Formula; Space group; Case; Method; Remark; Result; lab value
monoclinic HfO4V; C2/m; (1 0 0) surface, 18.1 Å thick; r²SCAN+rVV10; -; net magnetization 0.2 μB per atom; -
monoclinic Al5Ti; C2/m; (0 1 0) surface, 8.5 Å thick; r²SCAN; -; E_surf 0.9 J/m2; -
cubic CaPdRhY; F-43m; neutral palladium-site vacancy, periodic cell with 32 atoms; r²SCAN; -; "avg. 1NN radial relaxation around the defect (+ outward, − inward) -0.019 Å; maximum displacement of a host atom from its unrelaxed position 0.062 Å"; -
orthorhombic BiCu3Se4; Pmn21; (0 1 0) surface, 13.7 Å thick; SevenNet-l3i5 (machine-learned potential); -; E_surf 0.2 J/m2; -
rhombohedral CNbTi; R-3m; neutral niobium-site vacancy, 24-atom supercell, referenced to the pure elements; r²SCAN; -; energy of formation 4.2 eV; -
Ge2Pd7Sc; -; (100)-cut slab, slab thickness of about 8 Å, indexed in the ordered cell, Pd atoms nearest the surface replaced with Pt; r²SCAN; -; density of states N(E) averaged over approximately EF ± 0.2 eV 0.352 states/eV per atom; -
tetragonal Al4In3MgSr2; P-4m2; cadmium-for-aluminum substitution (site 1 of 3), 1 out of 16; TM; doubtful: it includes the strain energy of another functional's geometry; energy of substitution -0.2 eV; -
orthorhombic Ti3W; Cmcm; -; vdW-DF-cx; -; density of states N(E) averaged over approximately EF ± 0.2 eV 1.567 states/eV per atom; -
Heusler Co2GaMn; -; magnesium-for-cobalt substitution, 1 out of 16; PET-OMat-S (machine-learned potential); -; energy of substitution 1.2 eV; -
orthorhombic MgN2Si; -; palladium-for-silicon substitution, 1 out of 8; TASK; -; "theoretical largest energy gap near the Fermi level 3.402 eV; theoretical ε(lowest unoccupied) − ε(highest occupied) 0.486 eV"; undoped MgN2Si (wurtzite-type superstructure, orthorhombic, Pna21): band gap 5.6 eV (powder, X-ray absorption and emission spectroscopy)
rhombohedral FeHfNi4; R3m; -; r²SCAN; -; net magnetization 0.7 μB per atom; -
AsS2; -; neutral S vacancy (next to 2 As) in a sheet, 30-atom cell, S-rich; r²SCAN; doubtful: it includes the strain energy of another functional's geometry; energy of formation 0.9 eV; -
Co2MoSi3; R3m; -; optB86b-vdW; doubtful: the gap is so narrow that the bands may be inverted; electron effective mass 1.42 m_e; -
tetragonal Ca2PSb2Sc2; I4/mmm; -; r²SCAN; -; volume 27 Å^3/atom; -
tetragonal Hf5Pd3; P4/mmm; (1 1 0) surface, 9.1 Å thick; GGA-PBEsol; -; theoretical E_gap 0.0 eV; -
tetragonal Sc3Zr; P4/mmm; (1 1 0) surface, 6.8 Å thick; r²SCAN; -; "⟨dNN⟩ 3.077 Å; extent of the slab's atomic coordinates along the surface normal 4.501 Å; minimum interatomic distance 2.997 Å"; -
monoclinic ordered ZrSe1.5Te0.5; C2/m; -; HSE06+D3; -; mean layer spacing 6.507 Å; -
monoclinic Ca2HfSb4Zr; P2/m; neutral antimony antisite on the hafnium site, periodic cell with 32 atoms; GGA-PBEsol; -; density of states N(E) averaged over approximately EF ± 0.4 eV 0.268 states/eV per atom; -
Ca2RhPdSn4; Amm2; neutral Rh-on-Sn antisite (next to 5 Ca, 2 Pd, 1 Rh and 4 Sn), 32-atom cell; HSE; -; density of states N(E) averaged over approximately EF ± 0.4 eV 0.336 states/eV per atom; -
tetragonal Mg2Pt; I4/mcm; aluminum-for-magnesium substitution, 1 out of 16; r²SCAN; -; "unit-cell edge length a 6.305 Å; c-axis lattice parameter 5.617 Å; average of the 4 shortest interatomic distances from the doping site 2.576 Å; relative change in volume per atom -0.863 %"; -
rhombohedral BiO6ScSr2; R-3; (11-20) surface, 5.8 Å thick; GGA-PBEsol; -; E_surf 1.0 J/m2; -
monoclinic Ba3Ga2Zn4; C2/m; -; GGA-PBEsol; -; bulk modulus B0 36 GPa; -
trigonal As; P-3m1; 2D slab, 1 layer thick; OFR2; -; conduction band minimum below the vacuum level 3.7 eV; -
rhombohedral As2AuCs3K2; R-3m; neutral interstitial argon atom, periodic cell with 32 atoms; HSEsol+SOC; -; "theoretical largest energy gap near the Fermi level 1.290 eV; theoretical ε(lowest unoccupied) − ε(highest occupied) 1.290 eV"; -